Within DFT (r2SCAN), Sr4HfPbO8 (No. 10) is found to have a cell length a of 6.111 Å, a unit-cell parameter b of 3.419 Å, a c of 10.21 Å, a theoretical density of 6.725 g/cm3, an avg. NN distance rNN of 2.245 Å and a β (conventional cell) of 90.50 °. Ga2Al2N3P (P3m1) (+2.4% uniaxial strain along [1-100]) was studied in DFT (PBEsol), where its cell length a equals 3.343 Å, its c equals 10.89 Å, its theoretical density equals 4.262 g/cm3, its avg. NN distance rNN equals 1.983 Å, its shortest center-to-vertex distance in the P coordination polyhedron equals 2.208 Å and its maximum first-shell bond length around phosphorus equals 2.377 Å. Within DFT (r2SCAN), Ag2ZnIn (No. 69) is found to have a cell length a of 5.904 Å, a unit-cell parameter b of 5.935 Å, a c of 8.130 Å, a theoretical density of 9.231 g/cm3, an avg. NN distance rNN of 2.917 Å and an In–neighbour distance averaged over the 12 closest atoms of 2.932 Å. Within DFT (r2SCAN), ZnP (P-1) is found to have a cell length a of 4.018 Å, a unit-cell parameter b of 4.029 Å, a c of 5.528 Å, a theoretical density of 4.390 g/cm3 and an avg. NN distance rNN of 2.293 Å. BaP (C2/m) was studied in DFT (PBEsol), where its cell length a equals 10.98 Å, its unit-cell parameter b equals 4.410 Å, its c equals 4.905 Å, its theoretical density equals 4.753 g/cm3, its avg. NN distance rNN equals 2.693 Å and its β (conventional cell) equals 98.14 °. Within DFT (r2SCAN), D019 Ti3Sn is found to have a cell length a of 5.889 Å, a c of 4.750 Å, a theoretical density of 6.108 g/cm3 and an avg. NN distance rNN of 2.914 Å. In experiments on Ti3Sn (P63/mmc), a = 5.916, c = 4.764 Å (D0_19, Ni3Sn type) and the density is 6 g/cm³. Within DFT (r2SCAN), Sc2Se2Te (No. 71) (at 4 GPa) is found to have a cell length a of 3.904 Å, a unit-cell parameter b of 5.301 Å, a c of 12.12 Å, a theoretical density of 4.972 g/cm3, an avg. NN distance rNN of 2.691 Å and a shortest center-to-vertex distance in the Sc coordination polyhedron of 2.652 Å. Within DFT (r2SCAN), NiAs-type titanium monosulfide (under uniaxial strain of -3.6% in the [1-100] direction) is found to have a cell length a of 3.191 Å, a c of 6.459 Å, a theoretical density of 4.550 g/cm3, an avg. NN distance rNN of 2.452 Å, a shortest center-to-vertex distance in the S coordination polyhedron of 2.452 Å and a maximum first-shell bond length around sulfur of 2.476 Å. Experimentally, unstrained TiS (NiAs type, P63/mmc) has a = 3.299, c = 6.38 Å (298 K). Experimentally, unstrained TiS (P63/mmc) has a density of 4.57 g/cm³ (x-ray). Cs2FeCdC6N6 (No. 225) (at 2 GPa) was studied in hybrid DFT (HSE06), where its cell length a equals 10.65 Å, its theoretical density equals 3.246 g/cm3, its avg. NN distance rNN equals 1.607 Å, its shortest center-to-vertex distance in the N coordination polyhedron equals 1.165 Å, its maximum first-shell bond length around nitrogen equals 1.165 Å and its dilatation ΔV/V equals -3.593 %. half-Heusler TaIrGe was studied in DFT (r2SCAN), where its cell length a equals 5.984 Å, its theoretical density equals 13.82 g/cm3, its avg. NN distance rNN equals 2.591 Å, its shortest center-to-vertex distance in the Ge coordination polyhedron equals 2.591 Å and its maximum first-shell bond length around germanium equals 2.591 Å. In the lab, TaIrGe (F-43m) shows a = 5.965 Å (powder X-ray diffraction). MgBe5S2Te4 (No. 156) (under uniaxial strain of +3% in the [0001] direction) was studied in hybrid DFT (HSE06), where its cell length a equals 3.867 Å, its c equals 19.95 Å, its theoretical density equals 4.137 g/cm3, its avg. NN distance rNN equals 2.328 Å, its shortest center-to-vertex distance in the Te coordination polyhedron equals 2.404 Å and its maximum first-shell bond length around tellurium equals 2.664 Å. Within DFT (r2SCAN), BaPtZn (P63/mmc) (-1% uniaxial strain along [11-20]) is found to have a cell length a of 4.444 Å, a c of 9.206 Å, a theoretical density of 8.462 g/cm3, an avg. NN distance rNN of 2.843 Å, a shortest center-to-vertex distance in the Pt coordination polyhedron of 2.554 Å and a maximum first-shell bond length around platinum of 2.558 Å.